Relaxed structures from a DFT study of interstitial Si in C (Fd-3m)

They can include metastable forms and reference structures, such as a clean host or a free molecule. Learned potentials proposed many of the starting structures, and made any amorphous part.

A periodic cell (C128Si, charge +4), relaxed in r2SCAN with forces of up to 0.32 eV/Å left:
129
Lattice="7.1195 -7.1195 0 7.1195 0 7.1195 0 -7.1195 7.1195" pbc="T T T"
C 6.525 -5.791 1.328
C 4.868 -4.003 1.332
C 3.115 -2.249 1.334
C 1.328 -0.591 1.339
C 7.534 -8.498 2.24
C 5.736 -6.701 2.237
C 3.985 -4.902 2.218
C 2.215 -3.131 2.219
C 6.657 -7.579 3.116
C 4.868 -5.789 3.116
C 3.106 -4.013 3.107
C 6.625 -3.971 3.15
C 1.331 -2.25 3.118
C 4.889 -2.234 3.113
C 3.155 -0.501 3.156
C 8.448 -5.804 3.25
C 7.547 -10.243 3.996
C 5.765 -8.467 4.004
C 9.332 -8.479 4.016
C 3.991 -6.686 3.997
C 7.534 -6.704 4.036
C 2.214 -4.901 3.989
C 5.761 -4.906 4.012
C 3.995 -3.125 3.996
C 6.665 -9.351 4.888
C 4.884 -7.57 4.89
C 8.45 -7.582 4.907
C 3.114 -5.786 4.871
C 6.658 -5.789 4.905
C 10.234 -5.798 4.905
C 1.33 -4.001 4.869
C 4.89 -4.008 4.886
C 8.441 -4.005 4.904
C 3.114 -2.233 4.888
C 6.665 -2.232 4.888
C 4.889 -0.457 4.89
C 7.533 -11.999 5.74
C 2.231 -6.697 5.742
C 5.765 -10.235 5.772
C 9.332 -10.224 5.76
C 3.995 -8.465 5.774
C 7.547 -8.459 5.781
C 11.114 -8.46 5.781
C 5.775 -6.685 5.78
C 9.333 -6.683 5.789
C 4.012 -4.903 5.76
C 7.554 -4.903 5.788
C 5.778 -3.123 5.779
C 1.327 -5.78 6.527
C 3.154 -3.965 6.619
C 6.625 -0.492 6.627
C 6.657 -11.124 6.66
C 4.883 -9.349 6.669
C 8.45 -9.333 6.657
C 3.108 -7.574 6.665
C 6.666 -7.568 6.672
C 10.226 -7.57 6.67
C 4.903 -5.787 6.66
C 8.446 -5.792 6.674
C 11.986 -5.793 6.659
C 6.668 -4.012 6.669
C 10.221 -4.012 6.67
C 4.889 -2.231 6.664
C 8.441 -2.246 6.662
C 7.463 -13.879 7.479
C 5.735 -12.001 7.537
C 9.42 -11.924 7.456
C 7.533 -10.204 7.536
C 2.232 -8.497 7.543
C 4.031 -6.7 7.541
C 3.991 -10.242 7.554
C 11.131 -10.226 7.558
C 5.775 -8.46 7.554
C 9.333 -8.452 7.558
C 12.879 -8.474 7.562
C 7.555 -6.68 7.56
C 11.106 -6.681 7.559
C 5.785 -4.902 7.557
C 9.333 -4.903 7.559
C 7.554 -3.13 7.559
Si 8.46 -12.91 8.449
C 8.446 -10.991 8.437
C 10.234 -9.335 8.441
C 8.446 -7.566 8.448
C 11.987 -7.581 8.447
C 3.247 -5.793 8.448
C 6.67 -5.791 8.449
C 10.221 -5.792 8.448
C 4.903 -4.005 8.443
C 8.446 -4.016 8.448
C 6.657 -2.248 8.446
C 6.657 -9.335 8.45
C 4.903 -7.58 8.453
C 5.761 -10.228 9.334
C 12.894 -10.244 9.342
C 4.013 -8.479 9.337
C 7.554 -8.453 9.336
C 11.108 -8.461 9.343
C 5.785 -6.683 9.338
C 9.332 -6.68 9.336
C 7.556 -4.903 9.336
C 9.422 -13.901 9.437
C 11.15 -12.004 9.355
C 7.462 -11.941 9.418
C 9.35 -10.205 9.353
C 10.227 -11.129 10.23
C 12.003 -9.352 10.226
C 8.441 -9.336 10.234
C 6.668 -7.572 10.228
C 10.221 -7.569 10.226
C 4.903 -5.797 10.236
C 8.446 -5.792 10.223
C 6.667 -4.015 10.224
C 11.131 -13.801 11.135
C 12.894 -12.017 11.115
C 7.557 -10.228 11.131
C 11.114 -10.238 11.12
C 5.778 -8.461 11.117
C 9.335 -8.46 11.116
C 7.554 -6.68 11.109
C 9.35 -12.006 11.154
C 12.003 -11.132 12.006
C 10.222 -9.352 12.007
C 8.442 -7.577 11.992
C 6.657 -5.794 11.991
C 12.879 -13.797 12.884
C 11.109 -12.016 12.898
C 9.334 -10.242 12.899
C 7.557 -8.474 12.884

A periodic cell (C128Si, charge +1, net moment 1 μB), relaxed in r2SCAN with forces of up to 0.53 eV/Å left:
129
Lattice="7.1195 -7.1195 0 7.1195 0 7.1195 0 -7.1195 7.1195" pbc="T T T"
C 0.979 -0.967 1.071
C 4.881 -3.985 1.33
C 3.092 -2.234 1.317
C 6.578 -5.68 1.47
C 4.005 -4.884 2.231
C 2.217 -3.123 2.226
C 7.502 -8.607 2.305
C 5.751 -6.649 2.297
C 6.674 -7.573 3.141
C 3.117 -3.996 3.113
C 6.659 -3.942 3.143
C 1.333 -2.257 3.148
C 4.87 -2.198 3.093
C 3.062 -0.413 3.072
C 4.883 -5.765 3.155
C 8.453 -5.704 3.177
C 7.565 -10.248 4.027
C 5.779 -8.458 4.031
C 9.331 -8.437 3.996
C 4.008 -6.658 4.015
C 7.566 -6.662 4.018
C 2.231 -4.882 4
C 5.781 -4.863 4.025
C 4.002 -3.091 4
C 6.685 -2.218 4.837
C 4.877 -0.429 4.848
C 6.678 -9.346 4.911
C 4.892 -7.558 4.907
C 8.456 -7.553 4.899
C 3.141 -5.767 4.881
C 6.67 -5.773 4.901
C 10.237 -5.778 4.899
C 1.342 -3.987 4.894
C 4.902 -3.967 4.904
C 8.454 -3.999 4.892
C 3.126 -2.195 4.89
C 2.265 -6.654 5.738
C 7.581 -11.991 5.772
C 5.785 -10.234 5.796
C 9.356 -10.201 5.777
C 4 -8.453 5.791
C 7.564 -8.443 5.789
C 11.145 -8.425 5.79
C 5.779 -6.665 5.79
C 9.349 -6.668 5.789
C 4.017 -4.863 5.782
C 7.562 -4.894 5.784
C 5.808 -3.078 5.795
C 1.444 -5.7 6.572
C 8.459 -2.293 6.585
C 6.684 -11.118 6.683
C 4.891 -9.341 6.679
C 8.462 -9.324 6.674
C 3.097 -7.561 6.67
C 6.671 -7.555 6.675
C 10.248 -7.552 6.68
C 4.887 -5.774 6.674
C 8.457 -5.782 6.674
C 12.047 -5.804 6.687
C 6.666 -4.017 6.671
C 10.241 -4.018 6.67
C 3.157 -3.937 6.665
C 4.934 -2.181 6.708
C 9.414 -11.917 7.532
C 2.194 -8.552 7.489
C 6.93 -0.701 7.493
C 5.782 -11.996 7.582
C 3.994 -10.233 7.563
C 7.563 -10.21 7.562
C 11.149 -10.197 7.574
C 5.775 -8.442 7.561
C 9.351 -8.439 7.565
C 3.989 -6.662 7.566
C 7.563 -6.668 7.562
C 11.141 -6.682 7.581
C 5.773 -4.897 7.566
C 9.349 -4.9 7.564
C 7.532 -3.164 7.563
C 12.85 -8.524 7.816
Si 8.047 -13.502 8.057
C 6.669 -9.325 8.45
C 4.878 -7.552 8.445
C 8.46 -7.552 8.449
C 6.671 -5.782 8.449
C 8.452 -4.017 8.45
C 8.458 -11.071 8.459
C 10.242 -9.322 8.464
C 11.976 -7.561 8.547
C 10.246 -5.779 8.455
C 3.151 -5.715 8.459
C 4.887 -4.012 8.47
C 6.589 -2.392 8.594
C 5.766 -10.204 9.339
C 9.353 -10.21 9.348
C 3.963 -8.431 9.316
C 7.565 -8.44 9.332
C 5.776 -6.667 9.334
C 9.354 -6.666 9.338
C 7.562 -4.898 9.343
C 9.351 -13.621 9.383
C 11.134 -11.987 9.351
C 7.531 -11.916 9.426
C 12.858 -10.32 9.416
C 11.105 -8.445 9.387
C 10.238 -11.106 10.247
C 8.463 -9.326 10.222
C 6.676 -7.55 10.212
C 10.244 -7.554 10.238
C 4.892 -5.777 10.228
C 8.467 -5.772 10.216
C 12.002 -9.357 10.27
C 6.67 -4.035 10.263
C 11.1 -13.783 11.099
C 12.907 -12.017 11.127
C 7.564 -10.215 11.113
C 11.123 -10.231 11.147
C 5.772 -8.44 11.089
C 9.377 -8.443 11.089
C 7.584 -6.657 11.084
C 9.346 -11.979 11.155
C 8.523 -7.552 11.924
C 12.021 -11.13 12.026
C 10.237 -9.344 12.012
C 6.692 -5.753 11.974
C 7.652 -8.471 12.719
C 12.903 -13.772 12.816
C 11.14 -12.027 12.915
C 9.349 -10.269 12.874
C 6.82 -7.489 13.352

A periodic cell (C128Si, charge +3, net moment 1 μB), relaxed in r2SCAN with forces of up to 0.46 eV/Å left:
129
Lattice="7.1195 -7.1195 0 7.1195 0 7.1195 0 -7.1195 7.1195" pbc="T T T"
C 6.505 -5.724 1.29
C 4.852 -3.99 1.32
C 3.115 -2.246 1.333
C 1.355 -0.567 1.358
C 7.546 -8.493 2.236
C 5.747 -6.674 2.225
C 3.983 -4.898 2.215
C 2.215 -3.132 2.218
C 6.673 -7.569 3.107
C 4.872 -5.784 3.112
C 3.106 -4.014 3.109
C 6.602 -3.947 3.13
C 1.336 -2.253 3.12
C 4.887 -2.232 3.114
C 3.203 -0.548 3.17
C 8.606 -5.957 3.297
C 7.55 -10.244 3.996
C 5.769 -8.46 3.991
C 9.348 -8.5 4.029
C 3.991 -6.682 3.994
C 7.571 -6.723 4.035
C 2.214 -4.903 3.992
C 5.768 -4.903 4
C 3.999 -3.131 4.002
C 6.664 -9.346 4.879
C 4.886 -7.567 4.881
C 8.454 -7.602 4.918
C 3.11 -5.789 4.878
C 6.677 -5.791 4.884
C 10.255 -5.801 4.917
C 1.328 -4.007 4.876
C 4.89 -4.014 4.892
C 8.445 -4.025 4.883
C 3.119 -2.25 4.902
C 6.67 -2.234 4.893
C 4.907 -0.463 4.903
C 7.534 -12 5.746
C 5.759 -10.229 5.755
C 9.33 -10.237 5.773
C 3.994 -8.462 5.766
C 7.552 -8.461 5.776
C 11.121 -8.467 5.788
C 2.226 -6.692 5.755
C 5.78 -6.681 5.769
C 9.342 -6.689 5.791
C 4.002 -4.906 5.772
C 7.559 -4.907 5.777
C 5.781 -3.126 5.782
C 6.643 -11.11 6.637
C 8.443 -9.327 6.648
C 1.322 -5.782 6.582
C 11.981 -5.788 6.647
C 4.878 -9.345 6.659
C 3.108 -7.575 6.662
C 6.667 -7.566 6.662
C 10.229 -7.575 6.674
C 4.9 -5.79 6.66
C 8.448 -5.795 6.669
C 3.132 -3.989 6.651
C 6.671 -4.016 6.667
C 10.219 -4.014 6.662
C 4.892 -2.235 6.671
C 8.445 -2.245 6.66
C 6.647 -0.474 6.654
C 7.518 -13.811 7.492
C 5.703 -11.989 7.5
C 9.35 -11.978 7.485
C 3.981 -10.236 7.547
C 7.521 -10.172 7.499
C 2.232 -8.489 7.544
C 5.768 -8.45 7.546
C 4.021 -6.7 7.543
C 11.122 -10.236 7.565
C 9.331 -8.455 7.556
C 12.891 -8.467 7.567
C 7.555 -6.681 7.554
C 11.107 -6.679 7.556
C 5.783 -4.905 7.557
C 9.332 -4.904 7.555
C 7.557 -3.13 7.557
C 8.381 -10.976 8.404
C 6.645 -9.319 8.439
C 10.225 -9.343 8.444
C 8.444 -7.566 8.446
C 11.996 -7.571 8.446
C 6.672 -5.794 8.446
C 10.22 -5.791 8.445
C 4.899 -4.011 8.445
C 8.447 -4.018 8.446
C 6.665 -2.245 8.447
C 4.9 -7.579 8.451
C 3.219 -5.819 8.469
Si 8.407 -12.871 8.716
C 7.272 -11.745 9.191
C 5.732 -10.199 9.338
C 9.325 -10.217 9.343
C 12.895 -10.244 9.339
C 4.029 -8.495 9.345
C 7.551 -8.451 9.333
C 11.11 -8.459 9.337
C 5.784 -6.683 9.338
C 9.332 -6.68 9.334
C 7.556 -4.904 9.335
C 11.144 -12.015 9.353
C 9.493 -13.967 9.476
C 10.221 -11.14 10.225
C 12.003 -9.35 10.22
C 8.438 -9.339 10.231
C 6.67 -7.571 10.228
C 10.222 -7.568 10.223
C 4.906 -5.802 10.238
C 8.446 -5.792 10.224
C 6.668 -4.015 10.224
C 11.153 -13.817 11.148
C 12.895 -12.018 11.114
C 7.555 -10.236 11.12
C 11.11 -10.239 11.11
C 5.785 -8.464 11.121
C 9.333 -8.46 11.113
C 7.555 -6.68 11.113
C 9.374 -12.043 11.153
C 11.998 -11.131 11.998
C 10.22 -9.353 12
C 8.444 -7.575 11.998
C 6.662 -5.792 11.996
C 12.892 -13.797 12.895
C 11.112 -12.022 12.896
C 9.332 -10.249 12.888
C 7.56 -8.467 12.894

A periodic cell (C128Si, charge +2), relaxed in r2SCAN with forces of up to 0.64 eV/Å left:
129
Lattice="7.1195 -7.1195 0 7.1195 0 7.1195 0 -7.1195 7.1195" pbc="T T T"
C 6.659 -5.732 1.34
C 4.844 -3.957 1.326
C 1.641 -1.307 1.547
C 2.807 -1.985 1.849
C 5.805 -6.674 2.209
C 3.994 -4.884 2.224
C 7.53 -8.681 2.284
C 2.175 -3.198 2.388
C 6.715 -7.58 3.087
C 4.907 -5.773 3.102
C 8.455 -5.716 3.13
C 6.652 -3.975 3.103
C 4.881 -2.201 3.141
C 3.118 -4.035 3.164
C 3.12 -0.357 3.193
C 1.269 -2.345 3.282
C 5.811 -8.455 3.98
C 4.016 -6.66 3.984
C 7.587 -6.676 3.987
C 2.228 -4.91 4.03
C 5.785 -4.882 3.995
C 4.002 -3.109 4.028
C 7.521 -10.291 4.094
C 9.32 -8.446 4.063
C 4.939 -7.544 4.841
C 8.434 -4.029 4.846
C 6.668 -9.347 4.915
C 8.45 -7.553 4.919
C 3.124 -5.772 4.888
C 6.679 -5.786 4.873
C 10.233 -5.772 4.906
C 1.335 -4.024 4.935
C 4.898 -3.996 4.899
C 3.116 -2.213 4.92
C 6.657 -2.214 4.884
C 4.901 -0.433 4.92
C 4.075 -8.412 5.702
C 7.565 -12.011 5.801
C 5.793 -10.236 5.772
C 9.344 -10.224 5.8
C 7.555 -8.447 5.8
C 11.13 -8.445 5.803
C 5.798 -6.664 5.769
C 9.343 -6.666 5.799
C 2.243 -6.649 5.768
C 4.013 -4.881 5.785
C 7.558 -4.91 5.768
C 5.784 -3.113 5.786
C 4.924 -9.33 6.63
C 3.222 -7.439 6.601
C 10.22 -4.053 6.62
C 8.332 -2.358 6.567
C 6.671 -11.11 6.682
C 8.453 -9.332 6.684
C 6.67 -7.554 6.678
C 10.238 -7.556 6.686
C 4.92 -5.761 6.671
C 8.449 -5.785 6.678
C 12.018 -5.781 6.682
C 1.364 -5.734 6.658
C 3.128 -3.979 6.674
C 6.658 -4.039 6.667
C 4.905 -2.218 6.682
C 6.704 -0.451 6.704
Si 2.685 -8.926 7.229
C 4.018 -10.271 7.42
C 7.525 -3.18 7.547
C 7.57 -13.719 7.56
C 5.767 -11.987 7.564
C 9.363 -11.965 7.562
C 7.557 -10.215 7.569
C 11.133 -10.22 7.568
C 12.918 -8.462 7.581
C 5.773 -8.443 7.569
C 9.343 -8.443 7.57
C 7.559 -6.671 7.571
C 11.13 -6.67 7.571
C 4.044 -6.619 7.559
C 5.787 -4.897 7.561
C 9.341 -4.903 7.57
C 1.461 -7.138 8.427
C 3.176 -5.69 8.448
C 8.455 -11.092 8.455
C 6.661 -9.328 8.456
C 10.241 -9.329 8.453
C 8.452 -7.557 8.458
C 12.027 -7.563 8.454
C 4.88 -7.55 8.464
C 6.67 -5.788 8.462
C 10.236 -5.783 8.457
C 4.902 -4 8.454
C 8.451 -4.023 8.475
C 6.637 -2.303 8.455
C 7.554 -11.971 9.344
C 11.151 -11.975 9.348
C 12.887 -10.266 9.349
C 5.75 -10.199 9.337
C 9.348 -10.212 9.342
C 7.556 -8.442 9.345
C 11.131 -8.447 9.342
C 9.342 -6.67 9.347
C 9.417 -13.616 9.385
C 5.78 -6.671 9.356
C 7.558 -4.912 9.36
C 3.992 -8.375 9.454
C 10.241 -11.104 10.232
C 8.449 -9.332 10.226
C 12.023 -9.344 10.225
C 6.672 -7.559 10.243
C 10.241 -7.555 10.225
C 4.896 -5.775 10.248
C 8.455 -5.791 10.249
C 6.664 -4.028 10.258
C 9.346 -11.998 11.12
C 12.902 -12.026 11.133
C 7.549 -10.221 11.107
C 11.135 -10.229 11.113
C 5.777 -8.443 11.135
C 9.343 -8.443 11.111
C 7.564 -6.677 11.136
C 11.129 -13.757 11.172
C 12.016 -11.126 12.012
C 10.237 -9.339 11.971
C 8.464 -7.564 12.018
C 6.68 -5.787 12.031
C 9.313 -10.312 12.814
C 12.92 -13.796 12.927
C 11.131 -12.032 12.888
C 7.554 -8.463 12.889

A periodic cell (C128Si, charge +2), relaxed in r2SCAN with forces of up to 0.42 eV/Å left:
129
Lattice="7.1195 -7.1195 0 7.1195 0 7.1195 0 -7.1195 7.1195" pbc="T T T"
C 6.678 -5.792 1.319
C 4.901 -4.02 1.323
C 3.113 -2.243 1.331
C 1.334 -0.449 1.315
C 7.553 -8.456 2.193
C 5.792 -6.695 2.201
C 4.037 -4.924 2.18
C 2.211 -3.132 2.207
C 3.148 -4.058 3.025
C 6.672 -7.575 3.098
C 4.917 -5.815 3.093
C 8.455 -5.792 3.103
C 6.683 -4.019 3.106
C 1.311 -2.22 3.08
C 4.897 -2.227 3.117
C 3.104 -0.437 3.095
C 7.477 -10.197 3.928
C 9.306 -8.405 3.949
C 2.353 -5.059 3.877
C 5.766 -8.461 3.988
C 4.057 -6.751 3.978
C 7.556 -6.675 3.989
C 5.806 -4.927 3.985
C 4.006 -3.138 3.978
C 6.617 -9.314 4.88
C 4.914 -7.603 4.89
C 8.428 -7.542 4.886
C 3.197 -5.944 4.871
C 6.684 -5.805 4.892
C 10.23 -5.793 4.89
C 4.969 -4.054 4.908
C 8.457 -4.019 4.89
C 6.68 -2.24 4.891
C 3.019 -2.107 4.866
C 4.886 -0.451 4.892
C 8.155 -10.853 5.005
Si 2.836 -4.029 5.156
C 8.936 -9.908 5.668
C 7.507 -11.972 5.807
C 5.757 -10.234 5.784
C 4.003 -8.477 5.782
C 11.099 -8.456 5.786
C 7.505 -8.407 5.793
C 2.229 -6.713 5.778
C 5.81 -6.717 5.788
C 9.335 -6.677 5.78
C 7.569 -4.909 5.78
C 5.8 -3.127 5.791
C 4.163 -5.052 5.855
C 6.634 -11.12 6.702
C 4.885 -9.355 6.678
C 3.119 -7.594 6.678
C 6.663 -7.562 6.687
C 10.22 -7.571 6.677
C 4.975 -5.879 6.713
C 1.345 -5.774 6.653
C 8.454 -5.796 6.673
C 12.008 -5.793 6.668
C 6.688 -4.026 6.677
C 10.232 -4.018 6.67
C 4.884 -2.248 6.664
C 8.456 -2.241 6.668
C 6.673 -0.453 6.659
C 8.373 -9.26 6.765
C 3.273 -4.171 6.801
C 7.563 -13.797 7.542
C 12.9 -8.467 7.546
C 9.367 -12.058 7.583
C 5.773 -12.022 7.564
C 11.155 -10.272 7.575
C 4 -10.25 7.561
C 7.535 -10.232 7.593
C 2.221 -8.473 7.561
C 5.776 -8.468 7.574
C 9.335 -8.449 7.589
C 4.013 -6.72 7.582
C 7.569 -6.685 7.573
C 11.119 -6.69 7.552
C 5.815 -4.922 7.583
C 9.342 -4.909 7.557
C 7.565 -3.128 7.557
C 8.464 -11.13 8.447
C 10.232 -9.373 8.443
C 12.011 -7.584 8.436
C 10.236 -5.805 8.438
C 8.452 -4.023 8.446
C 6.668 -2.239 8.436
C 6.66 -9.351 8.477
C 4.899 -7.589 8.472
C 8.459 -7.573 8.468
C 3.12 -5.821 8.47
C 6.693 -5.803 8.47
C 4.915 -4.024 8.466
C 9.341 -13.805 9.334
C 7.569 -12.026 9.33
C 11.127 -12.032 9.348
C 5.777 -10.251 9.35
C 9.346 -10.252 9.34
C 12.898 -10.252 9.331
C 3.992 -8.469 9.347
C 11.124 -8.485 9.324
C 9.346 -6.702 9.334
C 7.561 -8.463 9.357
C 5.788 -6.689 9.356
C 7.572 -4.907 9.351
C 10.235 -11.14 10.23
C 8.456 -9.361 10.232
C 12.008 -9.363 10.221
C 6.675 -7.575 10.247
C 10.243 -7.603 10.217
C 4.894 -5.797 10.237
C 8.461 -5.822 10.229
C 6.656 -4.011 10.207
C 11.115 -13.802 11.12
C 9.342 -12.026 11.117
C 12.896 -12.018 11.115
C 7.567 -10.25 11.12
C 11.119 -10.249 11.117
C 5.779 -8.466 11.135
C 9.346 -8.477 11.118
C 7.566 -6.681 11.136
C 12.006 -11.134 12.009
C 10.234 -9.362 12.009
C 8.455 -7.588 12.009
C 6.67 -5.775 12.01
C 12.899 -13.798 12.899
C 11.117 -12.025 12.899
C 9.343 -10.25 12.899
C 7.564 -8.47 12.9

A periodic cell (C128Si, charge +1, net moment 1 μB), relaxed in r2SCAN with forces of up to 0.31 eV/Å left:
129
Lattice="7.1195 -7.1195 0 7.1195 0 7.1195 0 -7.1195 7.1195" pbc="T T T"
C 6.714 -5.792 1.324
C 1.296 -0.407 1.332
C 2.956 -2.075 1.454
C 4.279 -4.096 1.693
C 7.528 -8.43 2.221
C 5.756 -6.654 2.208
C 2.136 -3.089 2.265
C 3.739 -5.089 2.369
C 6.651 -7.538 3.104
C 4.838 -5.812 3.13
C 8.453 -5.766 3.108
C 6.708 -3.978 3.107
C 1.283 -2.203 3.129
C 4.888 -2.211 3.085
C 3.105 -0.408 3.126
C 2.986 -4.022 3.197
C 7.539 -10.215 4
C 5.768 -8.435 3.991
C 9.325 -8.434 3.999
C 3.977 -6.686 4.021
C 7.547 -6.651 3.99
C 5.747 -4.868 3.973
C 3.979 -3.119 3.991
C 2.15 -4.896 4.05
C 6.681 -9.322 4.867
C 4.879 -7.546 4.885
C 8.443 -7.543 4.882
C 3.087 -5.78 4.906
C 6.649 -5.761 4.869
C 10.227 -5.783 4.874
C 1.312 -3.991 4.898
C 4.873 -3.991 4.879
C 8.423 -3.99 4.871
C 3.105 -2.207 4.879
C 6.656 -2.211 4.883
C 4.881 -0.428 4.887
C 5.825 -10.213 5.739
C 7.58 -12 5.758
C 9.341 -10.217 5.77
C 4.003 -8.425 5.768
C 7.564 -8.429 5.769
C 11.111 -8.438 5.772
C 2.209 -6.669 5.787
C 9.326 -6.66 5.773
C 5.768 -6.647 5.768
C 3.987 -4.882 5.776
C 7.53 -4.879 5.765
C 5.762 -3.1 5.77
C 6.751 -11.105 6.608
C 5.033 -9.243 6.585
C 10.105 -4.116 6.571
C 8.474 -9.315 6.652
C 3.099 -7.546 6.68
C 6.682 -7.519 6.656
C 10.225 -7.546 6.662
C 1.333 -5.773 6.668
C 4.879 -5.765 6.664
C 8.406 -5.787 6.66
C 12.008 -5.757 6.681
C 3.109 -3.988 6.663
C 6.648 -3.989 6.661
C 4.879 -2.209 6.662
C 8.418 -2.21 6.673
C 6.657 -0.432 6.67
C 5.941 -12.029 7.484
C 7.61 -10.196 7.536
Si 3.891 -10.137 7.514
C 5.829 -8.387 7.546
C 7.559 -13.786 7.559
C 9.343 -11.998 7.553
C 11.112 -10.217 7.554
C 2.155 -8.396 7.578
C 9.343 -8.433 7.554
C 12.881 -8.439 7.555
C 3.991 -6.653 7.557
C 7.543 -6.656 7.552
C 11.1 -6.661 7.572
C 5.763 -4.877 7.555
C 9.265 -4.927 7.551
C 7.529 -3.1 7.558
C 5.444 -11.05 8.376
C 8.469 -11.103 8.441
C 10.229 -9.328 8.445
C 6.77 -9.246 8.433
C 8.438 -7.553 8.447
C 11.995 -7.55 8.447
C 4.886 -7.534 8.444
C 3.106 -5.765 8.448
C 6.652 -5.767 8.445
C 4.879 -3.987 8.446
C 6.647 -2.207 8.448
C 10.114 -5.861 8.461
C 8.409 -3.993 8.451
C 9.331 -13.77 9.339
C 7.584 -11.999 9.335
C 11.112 -11.997 9.338
C 9.343 -10.215 9.338
C 12.882 -10.217 9.338
C 5.963 -10.101 9.318
C 7.59 -8.406 9.335
C 11.107 -8.442 9.34
C 5.769 -6.655 9.338
C 9.276 -6.708 9.345
C 7.529 -4.884 9.343
C 3.977 -8.401 9.364
C 10.227 -11.108 10.227
C 8.455 -9.325 10.229
C 11.998 -9.329 10.227
C 10.208 -7.569 10.236
C 6.662 -7.547 10.227
C 4.881 -5.767 10.228
C 8.408 -5.785 10.241
C 6.651 -3.988 10.229
C 11.108 -13.775 11.119
C 9.334 -11.998 11.114
C 12.887 -12 11.118
C 7.558 -10.216 11.118
C 11.112 -10.22 11.119
C 5.767 -8.439 11.113
C 9.33 -8.448 11.128
C 7.534 -6.667 11.126
C 12.006 -11.108 12.003
C 10.222 -9.34 12.01
C 8.436 -7.557 12.015
C 6.66 -5.77 12.011
C 12.886 -13.779 12.903
C 11.104 -12.026 12.874
C 9.289 -10.235 12.872
C 7.539 -8.442 12.898
